Computed values

## Ni$_{8}$Pt$_{2}$FeMn (C2/m)
r2SCAN meta-GGA results
magnetic moment per atom: 1.14 μB per atom

## Ir$_{4}$PdNiSi$_{4}$ (C2/m)
SevenNet-l3i5 (machine-learned potential) results
transverse wave speed c$_{T}$ in a polycrystalline solid: 1.794 km/s
θ$_{D}$ from the mean sound velocity: 248.4 K

## MnGaSn, (001) film, about 12 Å thick, with Zn for the outermost Sn
HISS results
remark: doubtful
work function φ: 4.03 eV

## Ca2W2N5 (C2/m), (001) surface, 5.7 Å film
optB88-vdW results
average DOS within approximately ±0.2 eV of the Fermi level: 0.343 states/eV per atom

## Sr2MnTeO6 (I4/m), (100) surface, 11.2 Å film
HSE06 hybrid DFT results
remark: not the ground state
calculated band gap E$_{g}$: 1.79 eV

## Fe$_{2}$CrCSn (P4/mmm), neutral chromium-on-tin antisite, 30-atom host supercell
PBEsol+DMFT results
largest paramagnetic-state d-shell local moment at long times: 2.568 μB
largest equal-time local magnetic moment of any d shell: 3.280 μB

## ordered Ga$_{0.25}$Al$_{0.75}$As$_{0.625}$Sb$_{0.375}$ (Cm), neutral antimony vacancy (site 2 of 3), relative to the pure elements, supercell of 48 atoms
HSE06 hybrid DFT results
remark: doubtful: it includes the strain energy of another functional's geometry
E$_{form}$: 3.22 eV

## ZnRu$_{2}$YLa (Cm), substitutional titanium on the yttrium site, 1-in-6 replacement
DFT (PBEsol) results
energy of substitution: 0.78 eV

## GaZr$_{3}$N$_{2}$ (P6$_{3}$/mmc), substitutional arsenic on the nitrogen site, 1-in-12 replacement
HSE06 hybrid DFT results
energy of substitution: 3.61 eV

## ordered W$_{0.5}$Mo$_{0.5}$S$_{0.5}$Se$_{1.5}$ (P2$_{1}$/m), 2D sheet, 1 layer thick
r2SCAN+D3(BJ) results
remark: doubtful
electron affinity χ: 4.04 eV

## barium disilicide(010) surface (C2/m), film 4.2 angstroms in thickness
DFT (PBEsol) results
mean NN distance: 2.606 Å
distance between the top and bottom atomic planes of the slab: 2.750 Å
smallest interatomic separation: 2.279 Å

## IrMg$_{3}$Ca$_{2}$(10-10) surface (P6$_{3}$/mmc), film 15.3 angstroms in thickness
r2SCAN meta-GGA results
work function φ: 2.94 eV

## Au (I4/mmm), Cd substituting for Au, 1 in 36
PBEsol+D3(BJ) results
average DOS within approximately ±0.4 eV of the Fermi level: 0.253 states/eV per atom

## Pd$_{3}$Ca$_{2}$(101) surface (P4/mbm), film 10.7 angstroms in thickness
HISS results
remark: doubtful: it includes the strain energy of another functional's geometry
γ$_{surf}$: 0.91 J m⁻²

## La3Ir2PtSn3 (P31m), In substituting for Sn, 1 in 9
r2SCAN meta-GGA results
energy of substitution: 0.25 eV

## InCuCa (P31m), neutral copper-on-indium antisite, 27-atom host supercell
DFT (PBEsol) results
average DOS within approximately ±0.4 eV of the Fermi level: 0.554 states/eV per atom

## GaRuMg(110) surface (I4mm), film 6.7 angstroms in thickness
HSE06 hybrid DFT results
remark: doubtful: it includes the strain energy of another functional's geometry
γ$_{surf}$: 1.61 J m⁻²

## Cu2HgSiSe4 (Pmn21), Te substituting for Hg, 1 in 4
HSE12 results
calculated largest spacing between adjacent energy levels near the Fermi level: 0.773 eV
calculated occupied-unoccupied gap: 0.773 eV
net magnetic moment of the simulation cell (spin only): 2 μB
largest atomic spin magnetic moment: 0.601 μB

## InAgMg$_{2}$S$_{4}$(010) surface (Cm), film 4.1 angstroms in thickness
DFT (PBEsol) results
calculated direct gap E$_{g}$,dir: 2.208 eV

## GaZnSr(100) surface (Imm2), film 9.2 angstroms in thickness
r2SCAN meta-GGA results
work function φ: 3.36 eV

## Ba2Ca2SbBiS (I4mm)
DFT (PBEsol) results
calculated band gap E$_{g}$: 0.44 eV

## ZnIr$_{2}$Zr(110) surface (Fm-3m), film 4.4 angstroms in thickness
r2SCAN+SOC results
γ$_{surf}$: 1.91 J m⁻²

## Ba$_{2}$Pb$_{3}$SrB$_{2}$N$_{6}$ (I4mm)
DFT (PBEsol) results
remark: doubtful: the gap is so narrow that the bands may be inverted
m$_{e}$*: 0.26 m0

## Hf4PdCu (Cmmm)
MS-PBEl results
average DOS within approximately ±0.4 eV of the Fermi level: 0.620 states/eV per atom

## Nb3Si2 (P4/mbm)
r2SCAN meta-GGA results
a-axis lattice constant: 6.724 Å
length of lattice vector c: 3.506 Å
density: 7.015 g/cm³
mean NN distance: 2.536 Å
mean nearest-neighbour (NN) distance of niobium for a coordination number of 4: 2.642 Å

## GeSi$_{11}$ (C222), substitutional tin on the germanium site, 1-in-4 replacement
HSE06 hybrid DFT results
energy of substitution: 0.55 eV

## magnesium tungsten oxide (C2/c)
rev-vdW-DF2 results
volume per atom: 12.1 Å3/atom
measured: MgWO4 (P2/c): volume = 10.98 Å³/atom (diffraction)

## Bi4Ta2O11 (P-1), Zn substituting for Bi (site 3 of 4), 1 in 8
optB88-vdW results
net magnetic moment of the simulation cell (spin only): 1 μB
largest atomic spin magnetic moment: 0.150 μB

## AgPt$_{6}$Ir (P4/mmm)
HSE06 hybrid DFT results
calculated band gap E$_{g}$: 0.00 eV

## lithium hexafluorostannate(001) surface (P4$_{2}$/mnm), film 13.8 angstroms in thickness
HSE06 hybrid DFT results
calculated band gap E$_{g}$: 7.78 eV

## CaPS$_{3}$, neutral phosphorus vacancy in a sheet, relative to the pure elements, supercell of 40 atoms
r2SCAN+D3(BJ)-ATM results
E$_{form}$: 4.35 eV

## AgPdS$_{4}$ (P2/c), neutral palladium vacancy, relative to the pure elements, supercell of 24 atoms
PET-OMAD-S (machine-learned potential) results
remark: doubtful: the cell's symmetry or starting geometry may have kept it from a lower structure
E$_{form}$: 2.29 eV